DFT results

| Formula | Symmetry | Theory | Result | lab value |
|---|---|---|---|---|
| Y2PdSb2 | P63mc, No. 186 | r2SCAN | formation energy -1.26 eV per atom | - |
| SrMo2O2(P2O7)2 | P21/c, No. 14 | HSE06 | free path beyond which half of the heat is carried at 300 K by the Boltzmann equation in HSE06 18.6 nm; share of the heat-carrying phonons' scattering that is by four-phonon collisions at 300 K by the Boltzmann equation in HSE06 20.3 % | - |
| BaV4O9 | P2/c, No. 13 | r2SCAN+U | volume 12.0 Å³ per atom | volume = 11.66 Å³/atom (100 K, diffraction) |
| PrPd2Au4 | I4/mmm, No. 139 | r2SCAN, from the optical spectrum | plasma energy of the free electrons 4.40 eV | - |